Compound	Symmetry	Case	Functional	Remark	Result	experiment
rhombohedral CSe2	R-3c, #167	-	r2SCAN+D3(BJ)	-	mean atomic volume 29.4 A^3/atom	-
hexagonal BaRh3Ni2	P6/mmm, #191	-	HSE06	-	mean atomic volume 16.6 A^3/atom	-
orthorhombic Fe3Ni	Immm, #71	at a pressure of 4 GPa	PBEsol	-	unit-cell edge length a 2.868 Å; b lattice parameter 3.893 Å; c lattice constant 7.770 Å; theoretical density 8.660 g cm⁻³; mean NN distance 2.398 Å; shortest Fe–X distance (X in the first shell) 2.392 Å	-
famatinite (Cu3SbS4)	-	-	r2SCAN	-	electronic DOS in a window of about ±0.2 eV centered on the Fermi energy 0.141 states/eV per atom	-
trigonal Hg2ZnSb2	P3m1, #156	+1% isotropic strain within the (0001) plane	LAK	-	electronic DOS in a window of about ±0.2 eV centered on the Fermi energy 0.390 states/eV per atom	-
tetragonal SrNa2S2	I4/mmm, #139	-	rMGGAC	doubtful	CBM effective mass 0.61 m_0	-
hexagonal CuS	P6_3/mmc, #194	-	TM	-	electronic DOS in a window of about ±0.2 eV centered on the Fermi energy 0.724 states/eV per atom; average vF 4.518 10⁵ m/s	-
hexagonal ZrMoS2Te2	P-6m2, #187	using the TiMoS2Te2 cell parameters	PBEsol+DMFT	-	largest lasting magnetic moment of any d shell in the paramagnetic regime 0.101 Bohr magnetons; largest unscreened (instantaneous) d-shell local moment 1.753 Bohr magnetons; m*/m_band 1.025	-
triclinic C12H16Cl2CuN4O2	P-1, #2	-	r2SCAN+D3(BJ)	-	mean atomic volume 9.7 A^3/atom	volume 10.06 Å³/atom (123 K, diffraction)
cubic W	Fd-3m, #227	+2.25% isotropic strain within the (001) plane	MN12-SX	-	computed band gap Eg 0.00 eV	unstrained W (Im-3m): band gap 0 eV (a metal, no gap)
Ta4Re	I4/m	-	PET-OMat-S (machine-learned potential)	-	lowest ω_opt(Γ) (< 0 if imaginary) 122.7 cm-1	-
cubic Ba2PtNiS6	Fm-3m, #225	-	PBEsol+DMFT	-	largest lasting magnetic moment of any d shell in the paramagnetic regime 0.119 Bohr magnetons; largest unscreened (instantaneous) d-shell local moment 1.059 Bohr magnetons; m*/m_band 1.043	-